* Ca3ZnO4 in P-6m2: rigid-ion Morse (force field) lowest zone-centre optic mode frequency (negative when imaginary) -101.7 cm-1
* TiW in P21/m, +1% biaxial strain in the (001) plane: EAM (force field) lowest zone-centre optic mode frequency (negative when imaginary) 94.90 cm-1
* SiC11 in P-6m2: GFN1-xTB (tight binding) lowest zone-centre optic mode frequency (negative when imaginary) -925.3 cm-1
* Al2GeSiO7 in Cm: SevenNet-l3i5 (machine-learned potential) lowest zone-centre optic mode frequency (negative when imaginary) -40.55 cm-1
* Zr5CuPb3 in P6_3/mcm: MACE-MPA-0 (machine-learned potential) lowest zone-centre optic mode frequency (negative when imaginary) 25.15 cm-1
* wurtzite LiBr in P63mc: GGA-PBEsol lowest zone-centre optic mode frequency (negative when imaginary) 43.17 cm-1, mean electronic dielectric constant ε∞ 2.845, mean long-wavelength refractive index 1.687, ne − no 0.013 [expt.: LiBr (cubic, Fm-3m): refractive index = 1.784 (at 589 nm); LiBr (phase not stated): electronic permittivity = 3.17 (4 K)]
* WC-type tantalum arsenide, +1.5% biaxial strain in the (0001) plane: PET-MAD-S 1.6 (machine-learned potential) lowest zone-centre optic mode frequency (negative when imaginary) 232.7 cm-1
* TaTiSi2 in Cmmm: r²SCAN lowest zone-centre optic mode frequency (negative when imaginary) 39.73 cm-1
* NiBrI, sheet: GGA-PBEsol lowest zone-centre optic mode frequency (negative when imaginary) 89.10 cm-1
* 15R-silicon carbide in R3m, +2.4% biaxial strain in the (0001) plane: GGA-PBEsol lowest zone-centre optic mode frequency (negative when imaginary) 161.5 cm-1, mean electronic dielectric constant ε∞ 7.324, mean long-wavelength refractive index 2.706, ne − no 0.009 [expt.: SiC (15-layer polytype, R3m): size of the birefringence = 0.0474 (doped, at 584 nm, interference fringes in a prism); unstrained SiC (15R, R3m): electronic permittivity = 6.52 (in the basal plane, 300 K), refractive index = 2.65 (in the basal plane)]
* TaW in Cmmm, +3% uniaxial strain along [100]: GGA-PBEsol lowest zone-centre optic mode frequency (negative when imaginary) 141.2 cm-1
* rutile (titanium dioxide), -2.4% uniaxial strain along [001]: PBE+D3(BJ)-ATM lowest zone-centre optic mode frequency (negative when imaginary) 87.18 cm-1, mean electronic dielectric constant ε∞ 7.682, mean long-wavelength refractive index 2.772 [expt.: unstrained TiO2 (rutile, P42/mnm): electronic permittivity = 7.37 (weighted mean over directions), refractive index = 2.7 (pigment)]